First-principles data

hcp rhenium / r2SCAN / average volume per atom: 15 A^3/atom; vs expt.: volume 14.71 Å³/atom (diffraction)
Rb2Li3InS4 (P4222) / r2SCAN / formation energy: -1.4 eV/atom
cesium nitrite(101) surface (Cmcm) / r²SCAN+rVV10 / surface energy per unit area: 0.2 J m⁻²
Ga3AlSe4 (P3m1) / r²SCAN+rVV10 / average volume per atom: 25 A^3/atom
Ir2BeB2 (P63/mmc) / r2SCAN / density ρ: 13.26 g/cm3 / energy relative to competing phases: 179 meV/atom / energy of cohesion: 6.37 eV/atom / DOS(E_F): 0.25 per eV per atom
Pb5Cr2V2O16 (C2) / r²SCAN+rVV10 / density ρ: 6.56 g/cm3 / energy relative to competing phases: 52 meV/atom / energy of cohesion: 5.05 eV/atom
La5Tl3 (P63/mcm) / PBE / density ρ: 7.79 g/cm3 / energy relative to competing phases: 39 meV/atom / energy of cohesion: 3.71 eV/atom / DOS(E_F): 1.47 per eV per atom
CsCl-type cesium bromide / r²SCAN+rVV10 / magnetic moment: 0.0 μ_B/atom
RuPtP (Pnma) / r2SCAN / density ρ: 12.45 g/cm3 / energy relative to competing phases: -86 meV/atom / energy of cohesion: 5.69 eV/atom / DOS(E_F): 0.30 per eV per atom
PbNiMnO6 (P312) / r²SCAN+U / formation energy: -1.2 eV/atom
CeAsH(10-10) surface (P63/mmc) / r²SCAN+rVV10 / ionization potential (IP): 4.4 eV
Cs8Sb2O9 (P-1) / r2SCAN / average volume per atom: 27 A^3/atom
ThNi2B2C (I4/mmm) / r2SCAN / magnetic moment: 0.0 μ_B/atom
β-strontium cyanamide / r2SCAN / calculated energy gap: 3.5 eV
Si(001) + 2 N + 2 H (structure 008688) / r2SCAN / energy relative to the initial configuration: -2.68 eV
TlBiCl6 (P312) / HSE06 / calculated energy gap: 2.6 eV
scheelite-type PbThV2O8 (I-4), N dopant on an O site / r2SCAN / acceptor-related photoluminescence bandwidth (room temperature): 0.64 eV / total Huang-Rhys (HR) factor of the defect centre: 11.6
Th3WN6 (P1) / r2SCAN / density ρ: 10.73 g/cm3 / energy relative to competing phases: 288 meV/atom / energy of cohesion: 6.82 eV/atom
tetragonal Nb5Ge3 / r2SCAN / average volume per atom: 17 A^3/atom
ReRh2Pt (Pmma) / r2SCAN / formation energy: -0.1 eV/atom
Cs3NaW2O8 (P-3m1) / r2SCAN / average volume per atom: 21 A^3/atom
BaAu2 (P6/mmm) / r2SCAN / magnetic moment: 0.0 μ_B/atom
ZrIr2 (Pnma) / r2SCAN / formation energy: -0.8 eV/atom
wurtzite BeSe (P63mc) / the study of doping limits (r²SCAN, against HSE06's band edges) / p-type Fermi level limit above E_v: -0.89 eV / depth of the n-type pinning level below the bottom of the conduction band: 1.14 eV